Calculated properties

Rb2PdO2 in Immm, (010) surface, 9.2 Å film
functional: MS0
remark: doubtful: it includes the strain energy of another functional's geometry
surface formation energy: 0.96 J/m²

SnPdBa in P2₁3, (001) surface, d_slab = 7.1 Å
functional: HSE
remark: doubtful: it includes the strain energy of another functional's geometry
surface formation energy: 0.74 J/m²

AlBa₂ in I4/mmm, point defect Hg_Al, 1-in-9 replacement
functional: SOGGA11
remark: doubtful: it relaxed to a cell whose proportions differ from the given one's by over 8%
DOS within ~0.4 eV of EF: 0.995 states/eV per atom

Mn₂TaB₄ in Immm, (010) surface, d_slab = 6.2 Å
functional: r²SCAN
work function Φ: 4.90 eV

monoclinic wolframite-type WCuO₄
functional: MACE-MPA-0 (machine-learned potential)
remark: not the ground state
cell volume per atom: 11.6 A^3/atom
experiment: WCuO4 (P-1): volume 11.02 Å³/atom (diffraction)

Pd₂Y₇S₂, thin film exposing the (010) face, film thickness ~15 Å, plane indexed on the ordered lattice, Bi replacing the outermost Y atoms
functional: HSE
calculated band gap Eg: 0.00 eV

PdCo₃Fe₄ in I4/mmm, (100) surface, d_slab = 7.7 Å
functional: HSE
work function Φ: 4.58 eV

OsMgO₄ in P2/c
functional: GGA-PBEsol
formation enthalpy: -1.63 eV atom⁻¹

CdCu₂SiSe₃Te in Cm, (010) surface, d_slab = 8.2 Å
functional: rev-vdW-DF2
electron affinity χ: 4.28 eV

Pb2Sn4S3Se3 in P-3m1, (10-10) surface, 7.2 Å film
functional: r²SCAN
surface formation energy: 0.24 J/m²

MoSrF₆ in Fm3̄m, (001) surface, d_slab = 13.0 Å
functional: HSE
E_vac − E_VBM: 6.39 eV

SrRbSb in P4/nmm, (101) surface, d_slab = 9.3 Å
functional: GGA-PBEsol
electron affinity χ: 1.79 eV